DFT results

- intermetallic AuSn2 (I4/mmm), (001) facet, 12.9 Å film: rev-vdW-DF2 near-Fermi-level density of states (DOS, window half-width ≈ 0.2 eV) 0.431 states/eV per atom
- TiFe, (110) film, about 12 Å thick, with Zn for the outermost Fe: LDA vacuum work function 4.96 eV
- rhombohedral antimony selenide (R-3m), free-standing 2D crystal, 1 layer: HSE06 calculated energy gap 1.05 eV; vs experiment: bulk Sb2Se3 (orthorhombic, Pnma): band gap 1.2 eV (0 K, approximate)
- tetrataenite (NiFe), (101) facet, 10.1 Å film: PBEsol mean distance to the closest neighbouring atom 2.446 Å, slab thickness d between the centres of the outermost atoms 8.059 Å, shortest interatomic distance 2.434 Å
- ordered RuGe0.25Si0.75 (R3), Mn atom occupying a Ru lattice site (Mn_{Ru}) (next to 1 Ge, 6 Ru and 6 Si), 12.5% Mn: vdW-DF-cx (remark: doubtful: the moment doesn't fit the electron count, so bands are partly filled on this k-mesh) net spin magnetization integrated over the cell 3.33 μB, largest local magnetic moment (spin contribution) 2.816 μB
- potassium chloride (KCl), (110) facet, 13.5 Å film: SCAN EA 1.06 eV; vs experiment: KCl (Fm-3m): electron affinity 0.6 eV (published photoelectric threshold minus luminescence-excitation gap)
- gamma-TiAl (P4/mmm): MACE-MPA-0 (machine-learned potential) cell volume per atom 16.1 Å3/atom
- ordered Sb2Te2.5Se0.5 (Cm): SevenNet-0 (machine-learned potential) cell volume per atom 33.0 Å3/atom
- intermetallic MnCuZn2 (P4/mmm), (110) facet, 3.8 Å film: PBE net magnetization 0.95 Bohr magnetons per atom
- Hf2TiSe3Te3 (Cm), free-standing 2D crystal, 2 layers: r2SCAN near-Fermi-level density of states (DOS, window half-width ≈ 0.2 eV) 0.196 states/eV per atom
- Lu2TaAsO8 (Cm): revPBE ΔHf -2.57 eV atom⁻¹
- Sb2Te3 (Pnma): HSE06@PBE (remark: doubtful) calculated energy gap 0.66 eV; vs experiment: Sb2Te3 (R-3m): band gap 0.3 eV (300 K)
- Bi2InSbS6 (Cm): HSE06@PBE calculated minimum direct band gap 1.511 eV
- Na2MnCoAs2 (P-4m2), Al substituting for As, 1 in 8: PBEsol (remark: doubtful) net spin magnetization integrated over the cell 5.869 μB, largest local magnetic moment (spin contribution) 2.319 μB
- yttrium scandium indium nitride Y2ScInN4 (Cm): PBE shortest interatomic distance 2.236 Å
- lead cadmium iodide PbCdI4 (R-3m), In atom occupying a Pb lattice site (In_{Pb}), 1 in 4: SevenNet-l3i5+D3(BJ) (machine-learned potential) ΔE_sub 0.36 eV